Calculated properties

Q: What does HSEsol give for cubic double perovskite strontium aluminum niobate?
A: The ΔH_f is -3.21 eV atom⁻¹.

Task: estimate the rVV10 result for cubic GaMo₄S₈.
Answer: ΔH_f -0.82 eV atom⁻¹

Task: estimate the vdW-DF2 result for B₄Be₄Na₂O₁₁ (P1, triclinic).
Answer: ΔH_f -2.80 eV atom⁻¹

Q: What does vdW-DF2 give for SrB6 (Pm-3m)?
A: The ΔH_f is -0.52 eV atom⁻¹.
As measured, SrB6 (Pm-3m) has a formation enthalpy of -50.4 kcal/mol (298 K).

Q: What does optB86b-vdW give for BaB₆ (barium hexaboride) (Pm-3m, cubic)?
A: The ΔH_f is -0.47 eV atom⁻¹.
Measurements on it find a formation enthalpy of -79.6 kcal/mol (298 K).

Task: estimate the r2SCAN result for Fe2MnGa (Fm-3m).
Answer: ΔH_f -0.05 eV atom⁻¹

Task: estimate the MS2 result for M-type hexaferrite PbFe₁₂O₁₉.
Answer: ΔH_f -1.37 eV atom⁻¹

Q: What does BLYP give for EuKPSe₄ (P2₁/m, monoclinic)?
A: The ΔH_f is -1.00 eV atom⁻¹.

Task: estimate the revTPSS result for pyrochlore neodymium zirconate.
Answer: ΔH_f -3.47 eV atom⁻¹
In experiments on it, the formation enthalpy is -967.24 kcal/mol (298 K).

Q: What does revPBE give for cubic dysprosium(III) oxide?
A: The ΔH_f is -3.42 eV atom⁻¹.
Experimentally, it has a formation enthalpy of -1865.2 kJ/mol (cubic, 298 K).

Task: estimate the MACE-MPA-0 (a learned potential that was trained on PBE), at its own relaxed structure and not DFT's result for C15 LaRh₂ (Fd-3m, cubic).
Answer: ΔH_f -0.70 eV atom⁻¹

Q: What does rVV10 give for Pb₅Ge₃O₁₁ (lead germanate) (P3, trigonal)?
A: The ΔH_f is -1.53 eV atom⁻¹.

Task: estimate the r²SCAN+rVV10 result for C₂NiY (Amm2, orthorhombic).
Answer: ΔH_f -0.46 eV atom⁻¹

Task: estimate the r²SCAN-L result for Heusler Pd2HfAl (Fm-3m).
Answer: ΔH_f -0.76 eV atom⁻¹

Task: estimate the vdW-DF2 result for CdSc2S4 (Fd-3m).
Answer: ΔH_f -1.73 eV atom⁻¹

Task: estimate the B3LYP result for D024 HfPd₃ (P6₃/mmc, hexagonal).
Answer: ΔH_f -0.98 eV atom⁻¹
In the lab, it shows a formation enthalpy of -354 kJ/mol (powder, direct synthesis calorimetry).

Task: estimate the LDA result for cubic Heusler GaMnNi₂.
Answer: ΔH_f -0.21 eV atom⁻¹
Experiment gives it a formation enthalpy of -119 kJ/mol (give or take 0.04, by high-temperature direct reaction calorimetry).

Q: What does revPBE give for Nowotny chimney-ladder Mn₁₅Si₂₆?
A: The ΔH_f is -0.39 eV atom⁻¹.

Q: What does optB86b-vdW give for K₂B₄O₇ (potassium tetraborate) (P-1, triclinic)?
A: The ΔH_f is -2.52 eV atom⁻¹.
Experimentally, K2B4O7 (phase not stated) has a formation enthalpy of -796.9 kcal/mol (polycrystal, 298 K, solution calorimetry).

Task: estimate the LAK result for Tl2Hg3Te4 (C2/c).
Answer: ΔH_f -0.18 eV atom⁻¹

Task: estimate the MS2 result for A15 IrNb₃.
Answer: ΔH_f -0.44 eV atom⁻¹

Q: What does PET-OMat (a learned potential that was trained on PBE), at its own relaxed structure and not DFT's give for Heusler Ru₂SnTi (Fm-3m, cubic)?
A: The ΔH_f is -0.56 eV atom⁻¹.

Q: What does revPBE give for rock-salt sodium bromide (Fm-3m, cubic)?
A: The ΔH_f is -1.57 eV atom⁻¹.
When it is measured, the formation enthalpy is -361 kJ/mol (compiled standard enthalpy).

Q: What does optB88-vdW give for Co2FeGa (Fm-3m)?
A: The ΔH_f is -0.20 eV atom⁻¹.
Experiment gives Co2FeGa (Fm-3m) a formation enthalpy of -103 kJ/mol (give or take 0.027, at 298 K, by direct synthesis calorimetry).